DFT results

PBE gives the (110) surface of SrCaPBr [P4/mmm] (9.2 Å film) an electron affinity of 2.07 eV.

PBE gives the (010) double perovskite La₂MgO₆Ti surface (5.7 Å thick layer) an electron affinity of 1.89 eV.

PBE+D3(BJ) gives a sheet of Hf2ZrS6 [P-31m] (4 layers) an electron affinity of 5.31 eV.

HSE06@PBE gives the (112̄0) AlBN₂ surface [No. 156] (7.2 Å thick layer) an electron affinity of 2.18 eV.

PBEsol predicts that the (110) beta-CSi surface (d_slab = 6.2 Å, hydrogen termination) has an electron affinity of 2.80 eV.

SCAN gives a sheet of ScSbSe2Te [R3m] (1 layer) (remark: doubtful) an electron affinity of 4.90 eV.

HSE06@PBE gives the (100) surface of HfO2 [Pca21] (10.5 Å film) an electron affinity of 1.53 eV. Measurements on HfO2 (phase not stated) find an electron affinity of 2.7 eV.

PBEsol predicts that the (010) Ba₂LaO₆Sb surface [No. 12] (12.1 Å thick layer) has an electron affinity of 2.73 eV.

PBE+D4 gives a sheet of AlBr3 [C2/m] (3 layers) an electron affinity of 3.19 eV.

PBEsol gives the (001) rutile O₂Ti surface [No. 136] (5.9 Å thick layer) an electron affinity of 4.13 eV. Measurements on O2Ti (rutile, P42/mnm) find an electron affinity of 4 eV (single crystal, vacuum-reduced n-type, derived using Au work function 4.9 eV, Au Schottky barrier height).

PBE+D3(BJ) gives a sheet of WSTe [Cm] (2 layers) (remark: doubtful) an electron affinity of 3.26 eV.

PBE+D3(BJ) gives the (11-20) surface of NaBiS2 [R-3m] (8.0 Å film) an electron affinity of 2.96 eV.

PBEsol predicts that the (101̄0) BiLi₃ surface [No. 194] (8.3 Å thick layer) has an electron affinity of 3.59 eV.

PBEsol gives a (110)-oriented film of HgSe (roughly 9 Å in thickness, outermost Se sites occupied by Te) an electron affinity of 4.36 eV.

HSE06@PBE gives the (10-10) surface of wurtzite ZnO [P63mc] (8.5 Å film) an electron affinity of 4.71 eV. Measurements on it find an electron affinity of 4.6 eV ((10-10) face).

HSE06@PBE predicts that the (010) surface of orthorhombic MgSiN2 [Pna21] (9.7 Å film) has an electron affinity of 2.25 eV.

PBE+D3 gives the (10-10) surface of wurtzite MgTe [P63mc] (12.0 Å film) an electron affinity of 3.65 eV.

PBEsol predicts that the (112̄0) ordered Cd₀.₅Hg₀.₅Te surface [No. 156] (4.6 Å thick layer) has an electron affinity of 3.46 eV.

PBE predicts that the (010) Ge₂Sb₂Te₅ surface [No. 8] (12.2 Å thick layer) has an electron affinity of 4.05 eV.

PBEsol gives the (101̄0) wurtzite AlSb surface (11.3 Å thick layer) an electron affinity of 3.91 eV. Measurements on AlSb (zincblende, F-43m) find an electron affinity of 3.65 eV.

PBE+D2 gives the (112̄0) wurtzite AlN surface [No. 186] (9.3 Å thick layer) an electron affinity of 2.85 eV. In the lab, AlN (P63mc) shows an electron affinity of 1.9 eV.

rev-vdW-DF2 predicts that a nanosheet of Ge₂S₅Sb₂ [No. 164] (1L) has an electron affinity of 5.08 eV.

WC gives the (110) diamond cubic Sn surface (d_slab = 4.7 Å, hydrogen termination) an electron affinity of 3.47 eV.

revTPSS predicts that a nanosheet of GeSSb₂Te₃ (remark: doubtful) has an electron affinity of 4.17 eV.

PBE gives the (112̄0) ordered InP₀.₅Sb₀.₅ surface [No. 160] (4.4 Å thick layer) an electron affinity of 3.58 eV.

HSE06@PBE predicts that the (001) diamond cubic Si surface (d_slab = 6.8 Å, hydrogen termination) has an electron affinity of 3.30 eV.

r2SCAN predicts that the (100) surface of ZrSiO4 [I-4m2] (9.3 Å film) has an electron affinity of 2.35 eV.

PBEsol predicts that the (110) ordered Mg₀.₅Cd₀.₂₅Zn₀.₂₅O surface [No. 99] (4.4 Å thick layer) has an electron affinity of 3.54 eV.

PBE+D3(BJ) gives Si substituting for Bi in a sheet of BiTeI (under +0.75% of biaxial strain in its plane, 25% Si) (remark: doubtful) an electron affinity of 4.92 eV.

r2SCAN gives the (010) ordered Ga₀.₂Al₀.₈As surface [No. 8] (4.0 Å thick layer) an electron affinity of 3.62 eV.

HSE06@PBE predicts that the (10-10) surface of wurtzite SiGe [P63mc] (6.8 Å film, hydrogen-capped) has an electron affinity of 3.22 eV.

PBEsol gives the (010) ordered Ga₀.₄Al₀.₆P₀.₄As₀.₆ surface [No. 8] (4.0 Å thick layer) an electron affinity of 3.81 eV.